Computed values

[PET-MAD-S 1.6+D3(BJ) (machine-learned potential)] C12H16NiO2S8 [P-1], at 4 GPa: average volume per atom = 10 Å³/atom [lab value: C12H16NiO2S8 (P-1) at ambient pressure: volume 12.35 Å³/atom (150 K, diffraction)]